Computed values

[CHGNet 0.3.0 (machine-learned potential)] LuFe₂O₄ [R3̄m]: volume = 12.5 Å³ per atom; vs expt.: volume = 12.34 Å³/atom (diffraction)
[SG4] Sb₃Se₄ [P6₃/m]: volume = 26.2 Å³ per atom
[MS-PBEl] Ti₄GaSn [P6̄m2], -0.5% biaxial strain parallel to (0001): volume = 17.0 Å³ per atom
[r2SCAN meta-GGA] Ba₃ZnP₂O [P4/mmm], at 1.5 gigapascals: volume = 30.1 Å³ per atom
[rVV10] C₈H₄As₂ [P2₁/c]: volume = 14.5 Å³ per atom
[MACE-MPA-0 (machine-learned potential)] InGaAlN₃ [P4̄m2], Pmm2 chemical order, 40% hetero-pairs (remark: doubtful: a label or description may not fit the structure that was computed): volume = 12.6 Å³ per atom
[PET-MAD-S 1.6+D3(BJ) (machine-learned potential)] Ga7AlTe2Se6 [P3m1], -1% uniaxial strain along [1-100]: volume = 25.7 Å³ per atom
[HISS] ReRu₂Sb [I4/mmm]: volume = 15.1 Å³ per atom
[HSE06 hybrid DFT] Y₂PdMn₃In₄ [P4̄m2]: volume = 22.8 Å³ per atom
[r2SCAN meta-GGA] In₃Cu₂Co₂Sb₃ [P3m1]: volume = 19.3 Å³ per atom
[r2SCAN meta-GGA] ScRhIn₅ [P4/mmm]: volume = 21.8 Å³ per atom
[BEEF-vdW] Hg₄Zn₃Se₂Te₅ [R3m]: volume = 32.9 Å³ per atom
[PET-MAD-S 1.6 (machine-learned potential)] Nb₄O₅ [P4₂/nmc]: volume = 11.9 Å³ per atom; vs expt.: volume = 11.83 Å³/atom (diffraction)
[r2SCAN meta-GGA] Co₂Ni₃PtSn₆ [Pm]: volume = 16.9 Å³ per atom
[PET-OMAD-S (machine-learned potential)] Mo6InSi [P4/mmm]: volume = 15.4 Å³ per atom
[rVV10] C₂H₂Cl₄ [P2₁/c], at 0.5 gigapascals: volume = 16.7 Å³ per atom
[GGA-PBEsol] Co₄Pt₅Cu [P4/mmm], +1% biaxial strain parallel to (001): volume = 13.1 Å³ per atom
[r2SCAN+D3(BJ)] CuSn₂O₃ [P4mm]: volume = 15.9 Å³ per atom
[SevenNet-0 (machine-learned potential)] β1-Cu₃Al, -0.75% biaxial strain parallel to (110): volume = 12.3 Å³ per atom
[GGA-PBEsol] Y₃Pt [Cmcm], at 6 gigapascals: volume = 24.0 Å³ per atom
[DFT-LDA] carbon disulfide (CS₂) [P6₃/mmc]: volume = 12.9 Å³ per atom
[SevenNet-0 (machine-learned potential)] SrTe₃ [P4̄2₁m] (remark: doubtful): volume = 33.6 Å³ per atom
[SevenNet-l3i5+D3(BJ) (machine-learned potential)] Sb₄Te₃ [R3̄m], -1.5% biaxial strain parallel to (0001): volume = 30.7 Å³ per atom; vs expt.: unstrained Sb4Te3 (R-3m): volume = 31.50 Å³/atom (293 K, diffraction)
[GGA-PBEsol] Al₅Zn [Pmma]: volume = 16.1 Å³ per atom
[PBE+U] NaMnSnO4 [Cmcm]: volume = 13.2 Å³ per atom
[PET-OMAD-S (machine-learned potential)] SnSi₆C₂Ge₅ [R3m], at 6 gigapascals: volume = 17.6 Å³ per atom
[PET-OMat-S (machine-learned potential)] Pb₅MgSe₃Te₃ [P3m1], -4.5% biaxial strain parallel to (112̄0): volume = 29.8 Å³ per atom
[r2SCAN+rVV10+SOC] C₁₀H₉BrClNO₂ [P2₁], at 8 gigapascals (remark: doubtful: the cell isn't fully relaxed): volume = 8.3 Å³ per atom; vs expt.: C10H9BrClNO2 (P21) at ambient pressure: volume = 10.69 Å³/atom (110 K, diffraction)
[SCAN+rVV10] BaSrSc₄O₈ [P3̄1m]: volume = 16.5 Å³ per atom
[GGA-PBEsol] YNi₂Zn [Pmma]: volume = 15.5 Å³ per atom
[BEEF-vdW] Mg2Cu2BiSb [P-4m2]: volume = 21.8 Å³ per atom
[rVV10] C2Cl16Si6 [P-1], at 3 GPa: volume = 21.3 Å³ per atom